Computed values

According to DFT-r2SCAN, In substituting for Zn in As2AuLaZn (P3m1) (1 in 9) (remark: doubtful) has a mean density of states in a window of roughly ±0.4 eV centred on EF of 0.180 states/eV per atom.
At the r²SCAN-L level, a neutral Ti-on-Si antisite (7-fold site) in CoNi2Si2Ti (P21/m) (24-atom cell) shows a mean density of states in a window of roughly ±0.4 eV centred on EF of 0.649 states/eV per atom.
At the DFT-r2SCAN level, Ca3Co2O6 (R-3c) shows a lattice parameter along the a axis of 9.029 Å and a lattice parameter c of 10.40 Å. When it is measured, a = 9.078, c = 10.384 Å (powder, 300 K, X-ray diffraction).
According to DFT-r2SCAN, GeMgO4Zn (Cm) has a mean nearest-neighbour (NN) distance of germanium for a coordination number of 4 of 1.784 Å.
According to DFT-r2SCAN, Sb substituting for As in AsNi2PRh2 (P4mm) (1 in 4) has a substitution energy E_sub of 0.74 eV.
According to DFT-PBEsol, the Hg3STe2(100) surface (I-4m2) (8.9 Å film) has a computed min. direct gap of 0.363 eV.
According to HISS, the (10-11) surface of HfTi6Sn4 (R-3m) (4.8 Å film) has a vacuum work function of 4.05 eV.
At the r²SCAN+rVV10 level, FeZnZr6 (C2/m) shows a mean density of states in a window of roughly ±0.4 eV centred on EF of 0.974 states/eV per atom, a spin polarization near the Fermi level of -6.61 % and a maximum local spin moment of 2.054 μB.
According to HSE06+D3(BJ), a neutral Mo vacancy (next to 4 Se and 2 Te) in WMo3Se7Te (Pm) (24-atom cell, from the pure elements) (remark: doubtful: it includes the strain energy of another functional's geometry) has a defect formation energy of 5.28 eV.
At the DFT-HSE06 level, scheelite F4LiY shows a computed min. direct gap of 10.29 eV. Experiment gives it a band gap of 10.3 eV (scheelite, single crystal).
According to DFT-r2SCAN, HgS5Zn4 (I-4) has a lattice parameter along the a axis of 8.669 Å and a lattice parameter c of 5.502 Å.
According to DFT-HSE06, Sb substituting for Se in Mg2ZnSSe2 (Cmc21) (1 in 16) has a lattice parameter along the a axis of 12.43 Å, a cell length b of 7.135 Å, a lattice parameter c of 6.580 Å, an average distance from the impurity site to the 4 nearest atoms of 2.751 Å and a change in average atomic volume of 1.156 %.